1. marcasite-type FeSe2 (Pnnm), neutral Fe antisite on the Se site (FeSe), 24-atom supercell: GGA-PBE highest spin magnetic moment among all atomic sites 2.364 Bohr magnetons
2. ordered Sn0.25Si0.75 (Pmn21), neutral missing Sn atom (VSn), 32-atom supercell: r²SCAN highest spin magnetic moment among all atomic sites 0.203 Bohr magnetons
3. In4NP2As (R3m), neutral missing In atom (VIn) (next to 1 N), 32-atom supercell: GGA-PBE highest spin magnetic moment among all atomic sites 0.569 Bohr magnetons
4. GaS, Sb incorporated on the S sublattice (SbS) in a sheet, 1 in every 18 substituted: GGA-PBE highest spin magnetic moment among all atomic sites 0.156 Bohr magnetons
5. TiBr3, sheet: GGA-PBEsol highest spin magnetic moment among all atomic sites 0.897 Bohr magnetons
6. cubic CoSe2, (001) face, 5.8 Å thick: GGA-PBEsol highest spin magnetic moment among all atomic sites 0.938 Bohr magnetons
7. spinel NiCr2O4 (Fd-3m): r²SCAN highest spin magnetic moment among all atomic sites 2.840 Bohr magnetons; vs expt.: NiCr2O4 (Fddd): ordered moment = 1.83 μB (for Ni, 2 K, neutron powder diffraction)
8. ordered MnS0.5Se0.5 (P3m1), (11-20) face, 8.0 Å thick: GGA-PBEsol (remark: not the ground state) highest spin magnetic moment among all atomic sites 4.086 Bohr magnetons